Computed values

We ran PBE on rock-salt magnesium monosulfide in Fm-3m and found that its unit-cell parameter a is 5.232 angstrom. Experiment gives it a = 5.2 Å (298 K, X-ray powder diffraction).

When rock-salt NaBr in Fm-3m is calculated with r2SCAN+rVV10 (remark: of the electrons alone, at long wavelengths), the RI is 1.66 and the Δn is 0.000. When it is measured, the refractive index is 1.6412 (B1, at 589 nm).

We ran r2SCAN on KAsSe2 in Cc and found that its unit-cell parameter a is 7.844 angstrom, its unit-cell edge length b is 10.763 angstrom, its c-axis length is 12.763 angstrom and its interaxial angle β is 107.98 degrees.

We ran revPBE on orthorhombic cupric telluride (remark: it relaxed far from the starting structure) and found that its average volume per atom is 35 A^3/atom. When CuTe (Pmmn) is measured, the volume is 22.45 Å³/atom (diffraction).

When CsCl-type YMg is calculated with HSE06, the ΔHf is -0.1 eV atom⁻¹. Experiment gives it a formation enthalpy of -25.3 kJ/mol (by calorimetry).

We ran OFR2 on cubic Fe3Al (triiron aluminide) in Fm-3m and found that its ΔHf is -0.2 eV atom⁻¹. When it is measured, the formation enthalpy is -78 kJ/mol, or -0.202 eV/atom (assessed experimental data).

When antifluorite rubidium(I) oxide in Fm-3m is calculated with PBEsol, the unit-cell parameter a is 6.692 angstrom. As measured, it has a = 6.74 Å (fluorite, X-ray diffraction).

We ran AM05 on demicheleite-(I) (bismuth thioiodide) in Pnma (remark: it relaxed far from the starting structure) and found that its average volume per atom is 33 A^3/atom. In experiments on it, the volume is 29.62 Å³/atom (diffraction).

When chalcopyrite CuInSe2 in I-42d is calculated with r2SCAN, the ΔHf is -0.6 eV atom⁻¹. Experimentally, it has a formation enthalpy of -200 kJ/mol.

We ran optB88-vdW on BaFeSi4O10 in P4/ncc and found that its average volume per atom is 14 A^3/atom. Experimentally, BaFeSi4O10 (P4/ncc) has a volume of 14.19 Å³/atom (diffraction).

When Bi2Hg3S2Cl8 in C2/m (on the r2SCAN+rVV10 structure) is calculated with G0W0@HSE06, the theoretical minimum direct band gap is 5.01 eV. Measurements on Bi2Hg3S2Cl8 (C2/m) find a band gap of 3.26 eV (optical measurement).

We ran r2SCAN+D4 on monoclinic Ca4GdO(BO3)3 (calcium gadolinium oxoborate) in Cm (remark: in its own antiferromagnetic order) and found that its net spin moment is 0.0 Bohr magnetons per atom.

When monoclinic ZrSe3 (zirconium triselenide) in P21/m (geometry: r2SCAN-rVV10) is calculated with G0W0@r2SCAN, the theoretical E_gap is 1.3 eV. In experiments on ZrSe3 (P21/m), the optical gap is 1.2 eV (ZrSe3 type, optical absorption).

We ran vdW-DF-cx on KSi2P3 in C2/c and found that its average volume per atom is 22 A^3/atom. Measurements on KSi2P3 (C2/c) find a volume of 22.44 Å³/atom (296 K, diffraction).

We ran SCAN on monoclinic AlVTe2O8 in P21/c and found that its unit-cell parameter a is 7.936 angstrom, its unit-cell edge length b is 4.809 angstrom, its c-axis length is 17.603 angstrom and its interaxial angle β is 112.99 degrees. As measured, it has a = 7.935 Å (298 K, X-ray diffraction, on the paper's own axes).

We ran rev-vdW-DF2 on skutterudite PrRu4P12 and found that its unit-cell parameter a is 8.089 angstrom. In the lab, it shows a = 8.042 Å (filled skutterudite).

We ran rev-vdW-DF2 on m-lithium zirconium oxide and found that its unit-cell parameter a is 5.365 angstrom, its unit-cell edge length b is 9.058 angstrom, its c-axis length is 5.394 angstrom and its interaxial angle β is 111.74 degrees. Measurements on it find a = 5.427, b = 9.031, c = 5.423 Å (powder X-ray diffraction, on the paper's own axes).

We ran revTPSS on triclinic Ba2B10O17 in P-1 (remark: it relaxed far from the starting structure) and found that its unit-cell parameter a is 6.761 angstrom, its unit-cell edge length b is 10.045 angstrom, its c-axis length is 10.235 angstrom, its α is 75.16 degrees, its interaxial angle β is 82.58 degrees and its γ is 72.57 degrees.

When FeSb2O4 in P42/mbc is calculated with vdW-DF-cx (remark: without LO-TO splitting), the top zone-centre optical mode is 632 cm-1. In the lab, FeSb2O4 (P42/mbc) shows a highest zone-centre phonon of 709 cm⁻¹ (polarised Raman).

When tetragonal LuNi2B2C (lutetium nickel borocarbide) in I4/mmm is calculated with B3LYP, the average volume per atom is 11 A^3/atom.

When CaF2 in Fm-3m is calculated with HSEsol, the theoretical minimum direct band gap is 9.72 eV. Experiment gives it a smallest direct gap of 12.1 eV (far-UV reflectance).

When rock-salt zirconium(IV) carbide in Fm-3m is calculated with LAK, the ΔHf is -0.9 eV atom⁻¹. As measured, it has a formation enthalpy of -181.7 kJ/mol (B1, 298 K).

We ran PBE+D3 on CeSn3 in Pm-3m and found that its aggregate shear modulus is 37.8 GPa, its Young's modulus (isotropic average) is 95.4 GPa, its ν (polycrystalline) is 0.262, its elastic constant C11 is 103 GPa, its elastic constant C12 is 48.4 GPa and its elastic constant C13 is 48.4 GPa. As measured, it has a Young's modulus of 69 GPa (nanoindentation) and a C11 of 81 GPa.

We ran PBE+D3 on AuCu3-type TmIn3 and found that its average volume per atom is 24 A^3/atom. Measurements on it find a volume of 23.53 Å³/atom (diffraction).

We ran revPBE+D3 on rutile-type cobaltous fluoride (remark: D3 may have made this false) and found that its unit-cell parameter a is 4.731 angstrom and its c-axis length is 3.225 angstrom. In experiments on it, a = 4.7, c = 3.19 Å (rutile).

We ran r2SCAN on monoclinic Bi7O5F11 in C2 and found that its ΔHf is -2.2 eV atom⁻¹.

When orthorhombic Cs2CrO4 (dicesium chromate) in Pnma is calculated with RPBE, the average volume per atom is 25 A^3/atom. In experiments on it, the volume is 20.71 Å³/atom (diffraction).

When cubic Laves phase ScIr2 is calculated with vdW-DF-cx, the ΔHf is -0.7 eV atom⁻¹. Experiment gives it a formation enthalpy of -199 kJ/mol (by direct synthesis calorimetry).

When hexagonal copper(II) sulphide is calculated with r2SCANh, the ΔHf is -0.3 eV atom⁻¹. Experiment gives it a formation enthalpy of -53.1 kJ/mol (298 K).

We ran rev-vdW-DF2 on orthorhombic CrCl2 (chromium dichloride) in Pnnm and found that its average volume per atom is 22 A^3/atom. Experiment gives it a volume of 22.88 Å³/atom (diffraction).

We ran B3LYP on monoclinic K3Ta2AsS11 in Cc (remark: it relaxed far from the starting structure) and found that its theoretical E_gap is 3.2 eV. In experiments on it, the optical gap is 2.21 eV (powder, electronic absorption spectroscopy).

When h-lutetium manganite in P63cm is calculated with r2SCAN0, the elastic constant C33 is 383 GPa, the elastic constant C44 is 116 GPa and the elastic constant C66 is 63.4 GPa.